DFT results

compound & space group & system & functional & volume per atom [Å³ per atom] & measured \\
\hline
rhombohedral CdHgSr$_{4}$Ge$_{2}$ & #166 & at 4 GPa & PBEsol & 26.3 & - \\
zincblende Si$_{0.5}$Sn$_{0.5}$ & - & - & PBEsol & 27.0 & - \\
hexagonal ordered W$_{0.75}$Mo$_{0.25}$S$_{2}$ & #187 & -4.5% biaxial strain in the (0001) plane & vdW-DF-cx & 16.4 & - \\
monoclinic AlTi$_{4}$SiC$_{2}$ & #6 & at 5 GPa & PBEsol & 12.7 & - \\
NbSiC2 & R3m & - & PBEsol & 12.3 & - \\
monoclinic Nb$_{2}$VCN$_{2}$ & #12 & at 8 GPa & PBE & 10.0 & - \\
monoclinic TaTi$_{2}$HfSi$_{8}$ & #6 & at 6 GPa & PBEsol & 14.1 & - \\
ZrPbSi2O8 & Pmmm & at 2.5 GPa & PET-MAD-S 1.6 (machine-learned potential) & 10.7 & - \\
TiPtSi2 & P4/mmm & - & PBE & 14.3 & - \\
hexagonal ordered CoP$_{0.5}$As$_{0.5}$ & #187 & - & PBEsol & 12.4 & - \\
rhombohedral MgSiPAs & #160 & +3% biaxial strain in the (0001) plane & PBEsol & 23.1 & - \\
orthorhombic Al$_{4}$Co & #68 & - & PET-OMat-S (machine-learned potential) & 16.4 & - \\
hexagonal ordered GaTe$_{0.5}$Se$_{0.5}$ & #187 & at 3 GPa & PBE+D3(BJ) & 25.0 & - \\
tetragonal ordered Hf$_{0.75}$Zr$_{0.25}$O$_{2}$ & #115 & at 6 GPa & PBEsol & 10.6 & - \\
monoclinic Cd$_{3}$SSe$_{2}$ & #8 & -0.5% uniaxial strain along [001] & MACE-MPA-0 (machine-learned potential) & 28.8 & - \\
KPd2O3 & R-3m & -0.5% biaxial strain in the (0001) plane & PET-OMat-S (machine-learned potential) & 17.2 & unstrained KPd2O3 (R-3m): volume 16.66 Å³/atom (293 K, diffraction) \\
Ni3S2 & R32 & +1.5% biaxial strain in the (0001) plane & rev-vdW-DF2 & 13.5 & unstrained Ni3S2 (R32): volume 13.50 Å³/atom (diffraction) \\
monoclinic Au$_{2}$P$_{3}$ & #12 & +1.6% uniaxial strain along [010] & PET-MAD-S 1.6 (machine-learned potential) & 19.2 & unstrained Au2P3 (C2/m): volume 18.77 Å³/atom (diffraction) \\
hexagonal TaN & #194 & - & PBE & 10.8 & volume 9.89 Å³/atom (diffraction) \\
monoclinic BiBaO$_{3}$ & #12 & - & MACE-MPA-0 (machine-learned potential) & 17.2 & volume 16.35 Å³/atom (diffraction) \\
B1 GaAs & - & - & LDA & 18.6 & GaAs (F-43m): volume 22.59 Å³/atom (diffraction) \\
alpha-quartz SiO$_{2}$ & - & +3% biaxial strain in the (0001) plane & PET-OMat-S+D3(BJ) (machine-learned potential) & 13.3 & unstrained SiO2 (P3221): volume 12.55 Å³/atom (diffraction) \\
hexagonal Sn$_{4}$MnTi & #180 & - & PBE & 21.6 & - \\
Ta2Nb2V3N7 & C2/m & +2.4% biaxial strain in the (001) plane & PET-OMAD-S (machine-learned potential) & 9.9 & - \\